Computed values

PBE run on InPd3Se2Tl (R-3m, rhombohedral) finished: average volume per atom = 21.1 Å^3/atom
r2SCAN+rVV10 run on AgAl2Cl8Na (I-4, tetragonal) finished: average volume per atom = 23.7 Å^3/atom
r2SCAN run on CdHgPd2 (I4/mmm, tetragonal) finished: average volume per atom = 17.2 Å^3/atom
r2SCAN+rVV10 run on Cs3NaO (P63/mmc, hexagonal) finished: average volume per atom = 53.6 Å^3/atom
r2SCAN run on BLaN (Cmcm, orthorhombic) finished: average volume per atom = 14.3 Å^3/atom
r2SCAN run on ReGa3 (Cmmm) finished: average volume per atom = 18.2 Å^3/atom
r2SCAN run on KBiW2O8 (C2) finished: average volume per atom = 14.0 Å^3/atom
r2SCAN run on AlBeCu (Imma, orthorhombic) finished: average volume per atom = 11.3 Å^3/atom
r2SCAN run on CuHLiPd2 (P4/mmm, tetragonal) finished: average volume per atom = 11.4 Å^3/atom
r2SCAN+rVV10 run on Ge2S3 (C2/c, monoclinic) finished: average volume per atom = 21.9 Å^3/atom
r2SCAN+D4 run on ClNbSe (C2/m, monoclinic) finished: average volume per atom = 22.4 Å^3/atom
r2SCAN+rVV10 run on yttrium orthoaluminate (R-3c, rhombohedral) finished: average volume per atom = 10.0 Å^3/atom; vs measured: YAlO3 (P63/mmc): volume 12.34 Å³/atom (diffraction)